Q: What does HSE06 give for ordered In0.75Al0.25P (R3m, No. 160)?
A: The volumetric mass density is 4.226 g cm⁻³, the mean NN distance is 2.479 angstrom, the lattice constant a is 4.096 angstrom, the cell length c is 40.19 angstrom and the mean P-site bond distance (CN = 4) is 2.510 angstrom.

Task: estimate the PBEsol result for Ni3CuAl2 (P3m1, No. 156).
Answer: volumetric mass density 6.786 g cm⁻³, mean NN distance 2.424 angstrom, lattice constant a 2.633 angstrom, cell length c 11.97 angstrom and mean Ni-site bond distance (CN = 12) 2.542 angstrom

Task: estimate the r2SCAN result for SrCu2Ga (R-3m, No. 166).
Answer: volumetric mass density 5.695 g cm⁻³, mean NN distance 2.605 angstrom, lattice constant a 4.244 angstrom, cell length c 15.95 angstrom and mean Ga-site bond distance (CN = 6) 2.474 angstrom
In experiments on SrCu2Ga (R-3m), a = 4.271, c = 15.925 Å (diffraction).

Task: estimate the r2SCAN result for NbSi (Cmcm, No. 63).
Answer: volumetric mass density 6.559 g cm⁻³, mean NN distance 2.502 angstrom, lattice constant a 3.509 angstrom, cell parameter along the b axis 9.404 angstrom, cell length c 3.713 angstrom and mean Nb-site bond distance (CN = 7) 2.650 angstrom